DFT results

Crystal & Space group & Case & Method & Remark & Result & measured \\
\hline
PbSi$_5$C$_6$ & Cm & Ge substituting for Si (site 3 of 5), 1 in 10 & DFT-PBEsol & - & calculated largest energy gap near the Fermi level 0.671 eV; calculated gap between the highest occupied and lowest unoccupied levels 0.671 eV & - \\
SnC & P3m1 & N substituting for C (site 1 of 5), 6.67% N & HSE06+D3(BJ) & - & calculated largest energy gap near the Fermi level 0.906 eV; calculated gap between the highest occupied and lowest unoccupied levels 0.000 eV & - \\
Ba3MgNb2O9 & P-3m1 & Ti substituting for Nb, 25% Ti & DFT-HSE06 & doubtful: the cells may be in different spin or electronic states, so their differences needn't come from the stated change & calculated largest energy gap near the Fermi level 3.863 eV; total spin magnetic moment of the cell 1 Bohr magnetons; maximum site-projected spin moment 0.164 Bohr magnetons & - \\
ScInYN$_3$ & P$\bar{3}$m1 & - & r2SCAN+rVV10 & - & calculated largest energy gap near the Fermi level 0.976 eV; calculated gap between the highest occupied and lowest unoccupied levels 0.976 eV & - \\
ordered Ga$_{0.5}$Al$_{0.5}$As & P3m1 & Mg substituting for Al (site 3 of 3), 1 in 9 & DFT-r2SCAN & - & calculated largest energy gap near the Fermi level 1.168 eV; calculated gap between the highest occupied and lowest unoccupied levels 0.000 eV & - \\
SnPtSSe$_3$ & Pm & - & DFT-HSE06 & - & calculated largest energy gap near the Fermi level 0.658 eV; calculated gap between the highest occupied and lowest unoccupied levels 0.658 eV & - \\
Ge$_4$N$_4$OS & Cm & - & DFT-r2SCAN & - & calculated largest energy gap near the Fermi level 3.213 eV; calculated gap between the highest occupied and lowest unoccupied levels 3.213 eV & - \\
W$_3$S$_4$Se$_2$ & P3m1 & neutral Se-on-S antisite (site 4 of 4), 36-atom cell & PBE0@PBE & - & calculated largest energy gap near the Fermi level 1.885 eV; calculated gap between the highest occupied and lowest unoccupied levels 1.885 eV & - \\
FeGa$_3$ & P4$_2$/mnm & - & DFT-PBE & - & calculated largest energy gap near the Fermi level 0.445 eV; calculated gap between the highest occupied and lowest unoccupied levels 0.445 eV & - \\
rhombohedral graphite (C) & - & substitutional Si, 1 in 32 & HSE06@PBE & doubtful: the k-points may have missed a band edge, or a crossing of bands & calculated largest energy gap near the Fermi level 0.246 eV; calculated gap between the highest occupied and lowest unoccupied levels 0.246 eV & undoped C (diamond, Fd-3m): band gap = 5.6 eV \\
ordered YSc$_{0.5}$In$_{0.5}$N$_2$ & R$\bar{3}$m & - & HSE03 & - & calculated largest energy gap near the Fermi level 1.643 eV; calculated gap between the highest occupied and lowest unoccupied levels 1.643 eV & - \\
Y$_2$Sc$_2$InN$_5$ & C2/m & - & DFT (LDA) & - & calculated largest energy gap near the Fermi level 0.652 eV; calculated gap between the highest occupied and lowest unoccupied levels 0.652 eV & - \\
Mg$_5$ZnO$_6$ & Cm & neutral O vacancy defect (site 2 of 6), 36-atom cell & DFT-HSE06 & - & calculated largest energy gap near the Fermi level 2.315 eV; calculated gap between the highest occupied and lowest unoccupied levels 2.315 eV & - \\
Hf3S4Se2 & P-3m1 & neutral Cu interstitial, 36-atom cell & PBE+D3(BJ) & - & calculated largest energy gap near the Fermi level 0.321 eV; calculated gap between the highest occupied and lowest unoccupied levels 0.000 eV & - \\
Bi3AlO6 & R3 & Sn substituting for Bi (site 3 of 3), 1 in 9 & PBE0@PBE & doubtful & calculated largest energy gap near the Fermi level 1.698 eV & - \\
ordered In$_{0.125}$Ga$_{0.875}$N & P3m1 & - & PBEsol+D3 & - & calculated largest energy gap near the Fermi level 1.026 eV; calculated gap between the highest occupied and lowest unoccupied levels 1.026 eV & - \\
K$_4$ZnAs$_2$ & R$\bar{3}$m & Al substituting for Zn, 1 in 4 & PBE0 & - & calculated largest energy gap near the Fermi level 0.753 eV; calculated gap between the highest occupied and lowest unoccupied levels 0.181 eV; total spin magnetic moment of the cell 1 Bohr magnetons; maximum site-projected spin moment 0.022 Bohr magnetons & - \\
CrVO$_4$-III & - & Hf substituting for vanadium, 25% Hf & DFT-r2SCAN & - & calculated largest energy gap near the Fermi level 1.387 eV; calculated gap between the highest occupied and lowest unoccupied levels 0.000 eV & CrVO4 (Cmcm): optical gap = 2.62 eV (from a Tauc plot for direct transitions, at room temperature, by optical absorption, on a pressed polycrystalline pellet) \\
ordered AgCl$_{0.5}$Br$_{0.5}$ & R$\bar{3}$m & - & GFN1-xTB (tight binding) & - & calculated largest energy gap near the Fermi level 1.786 eV; calculated gap between the highest occupied and lowest unoccupied levels 1.786 eV & - \\
YSc$_3$InN$_5$ & Cm & neutral N vacancy defect (next to 2 In and 4 Sc), 30-atom cell & DFT-PBE & - & calculated largest energy gap near the Fermi level 0.422 eV; calculated gap between the highest occupied and lowest unoccupied levels 0.000 eV & - \\
CdInAlO4 & R3m & Cl substituting for O (site 2 of 4), under +1.5% of biaxial strain in the (0001) plane (on the ordered crystal's own axes), 6.25% Cl & DFT-r2SCAN & - & calculated largest energy gap near the Fermi level 1.083 eV; calculated gap between the highest occupied and lowest unoccupied levels 0.000 eV & - \\
corundum-type In$_2$O$_3$ & R$\bar{3}$c & Si substituting for In, 25% Si & DFT-PBE & - & calculated largest energy gap near the Fermi level 0.867 eV; calculated gap between the highest occupied and lowest unoccupied levels 0.000 eV & undoped In2O3 (corundum type, R-3c): band gap = 3.0 eV (approximate) \\
wurtzite ZnO & - & neutral native O interstitial, 36-atom cell & DFT-r2SCAN & - & calculated largest energy gap near the Fermi level 1.038 eV; calculated gap between the highest occupied and lowest unoccupied levels 1.038 eV & undoped ZnO (P63mc): band gap = 3.4 eV (0 K) \\
SbNiO$_3$ & R3 & neutral Sb-on-Ni antisite (site 1 of 2), 40-atom cell & r2SCAN+rVV10 & - & calculated largest energy gap near the Fermi level 1.437 eV; calculated gap between the highest occupied and lowest unoccupied levels 0.000 eV & - \\